DFT results

Within r2SCAN+rVV10, a nanosheet of HfPtS2Te2 in Pm, monoclinic (1-layer) is found to have a density of states within about 0.2 eV of the Fermi level of 0.261 states/eV per atom.
intermetallic MoSn2 in P6222, hexagonal was studied in DFT-LDA, where its calculated gap between filled and empty levels equals 0.171 eV.
A nanosheet of Sb2Se2Te in R-3m, rhombohedral (1-layer) was studied in r2SCAN+D3(BJ), where its calculated smallest direct gap equals 1.193 eV.
Within DFT (PBEsol), a neutral vacancy (VGe) (site 2 of 2) in 4H-germanium (vs. pure elements, 32 atoms/cell) is found to have a formation energy of 2.2 eV.
The (110) surface of indium monophosphide (InP) (6.2 Å thick layer) was studied in DFT (PBEsol), where its ionization potential equals 5.2 eV. When it is measured, the ionisation energy is 5.68 eV (single crystal, (110) face, photoelectric threshold).
Within DFT (PBEsol), zinc-blende CdS in F-43m is found to have an electron effective mass of 0.11 m_e. In experiments on CdS (P63mc), the electron mass is 0.2 m_e (at Γ).
Within DFT (PBEsol), the (110) surface of galena (lead monosulfide) (10.4 Å thick layer) is found to have a surface energy of 0.6 J/m2.
intermetallic NiCuAl in P3m1, trigonal was studied in DFT (PBEsol), where its volume equals 12 Å³/atom.
As substituting for S (AsS) in zinc-blende mercury(II) sulfide (1 in every 16 substituted) was studied in DFT (PBEsol), where its lattice constant a equals 5.893 Å, its mean distance from the doped site to its 4 nearest neighbours equals 2.539 Å and its change in volume per atom equals 0.460 %.
A neutral Ag vacancy (3-fold site) in Ag2S in Cmcm (under -2.4% of biaxial strain in the (001) plane, 24-atom cell) was studied in DFT (PBEsol), where its mean outward shift of the defect site's first shell of neighbours equals -0.126 Å and its largest shift of a host atom equals 0.706 Å.
Within DFT (PBE), Cu2GaAlO4 (copper gallium aluminum oxide) in C2/m, monoclinic is found to have a shortest distance between two atoms of 1.877 Å.
Within DFT (PBE), a (001) film of Pt (about 10 Å thick, with Cu for the outermost Pt) (remark: doubtful) is found to have a density of states within about 0.2 eV of the Fermi level of 1.244 states/eV per atom.
Within DFT (PBEsol), intermetallic NbPt2(010) surface in Immm, orthorhombic (4.0 Å thick layer) (remark: doubtful) is found to have a density of states within about 0.2 eV of the Fermi level of 0.783 states/eV per atom.
Within PBE+D3(BJ), the (11-20) surface of GaAlO3 (gallium aluminum oxide) in R-3, rhombohedral (7.4 Å thick layer) is found to have a calculated band gap of 2.2 eV. In the lab, GaAlO3 (alloy, R-3c) shows a band gap of 6.45 eV (film, XPS energy-loss onset).
Within r2SCAN meta-GGA, Pb3ZrHf2O9 (lead zirconium hafnium oxide) in Amm2, orthorhombic is found to have a density of 9.363 g/cm³, a mean distance to the nearest neighbour of 2.101 Å, a lattice constant a of 4.118 Å, a lattice constant b of 17.55 Å, a lattice constant c of 5.956 Å and a mean distance from Hf to its 6 nearest neighbours of 2.082 Å.
BiMn2Sb(11-20) surface in P-6m2, hexagonal (6.3 Å thick layer) was studied in DFT (PBE), where its magnetic moment equals 1.8 μB/atom.
Within MEAM (force field), a neutral Fe vacancy in bcc Fe in Im-3m (32-atom cell, from the pure elements) is found to have a formation energy of 1.9 eV. In the lab, Fe (α, Im-3m) shows a vacancy formation energy of 1.6 eV (paramagnetic).
Within DFT (PBEsol), a neutral Al-on-Ga antisite (site 6 of 7) in Ga7AlP8 in P3m1 (48-atom cell) is found to have a mean outward shift of the defect site's first shell of neighbours of 0.006 Å and a largest shift of a host atom of 0.007 Å.
Within PBE+D3(BJ), ordered AuBr0.75Cl0.25 in Imm2, orthorhombic is found to have a mean distance from Br to its 2 nearest neighbours of 2.431 Å.
Within DFT-LDA, SnCuO2 (tin copper oxide) in P4mm, tetragonal (remark: doubtful: it relaxed to a cell whose proportions differ from the given one's by over 8%) is found to have a formation energy of -1.0 eV/atom.
Within PET-OMAD-S (machine-learned potential), Br12CaCs4PbSn2 in I4/mmm, tetragonal is found to have a volume of 38 Å³/atom.
Within DFT (PBEsol), NiSeTe(11-20) surface in P3m1, trigonal (7.5 Å thick layer) is found to have a density of states within about 0.2 eV of the Fermi level of 0.644 states/eV per atom.
Within DFT (PBEsol), BGeRu4 in P4mm, tetragonal is found to have a volume of 13 Å³/atom.
Within AM05, Sc substituting for Y (ScY) in yttrium monoaluminate (YAlO3) in Imma, orthorhombic (1 in every 8 substituted) (remark: doubtful: it includes the strain energy of another functional's geometry) is found to have a substitution energy of 0.8 eV.
Within DFT (PBE), vacancy-ordered double perovskite cesium chlorostannate is found to have a volume of 34 Å³/atom. Experimentally, it has a volume of 30.78 Å³/atom (diffraction).
A nanosheet of NbWMoS6 (niobium tungsten molybdenum sulfide) in Cm, monoclinic (N = 2 layers) was studied in rev-vdW-DF2, where its density of states within about 0.2 eV of the Fermi level equals 0.357 states/eV per atom.
Within DFT (PBEsol), the (11-20) surface of TaCo2Cu in P3m1 (4.0 Å film) is found to have a mean distance to the nearest neighbour of 2.378 Å, a distance between the film's outermost nuclei of 2.700 Å and a shortest distance between two atoms of 2.127 Å.
Within r2SCAN meta-GGA, the (11-20) surface of CdZnSeTe in R3m (6.4 Å film) is found to have a mean distance to the nearest neighbour of 2.509 Å, a distance between the film's outermost nuclei of 4.672 Å and a shortest distance between two atoms of 2.378 Å.
A nanosheet of NbBiCl (niobium bismuth chloride) in P3m1, trigonal (N = 2 layers) was studied in DFT (PBE) (remark: doubtful), where its work function equals 3.7 eV.
Within HSE06 hybrid DFT, As substituting for S (AsS) (site 3 of 7) in ordered SnS1.75Se0.25 in Cm, monoclinic (with 7.14% arsenic) is found to have a calculated widest gap near the Fermi level of 0.611 eV, a calculated gap between filled and empty levels of 0.000 eV, a net spin moment of the cell of 1 μB and a largest spin moment on one atom of 0.276 μB.
A nanosheet of Mg2CaCl6 (magnesium calcium chloride) in C2/m, monoclinic (N = 2 layers) was studied in r2SCAN+D3(BJ), where its cleavage energy equals 0.2 J/m2.
A nanosheet of orthorhombic germanium(II) selenide (N = 2 layers) was studied in DFT-LDA, where its ionization potential equals 4.8 eV. In the lab, GeSe (orthorhombic (GeS-type, Pnma)) shows an ionisation energy of 5.47 eV (photoemission).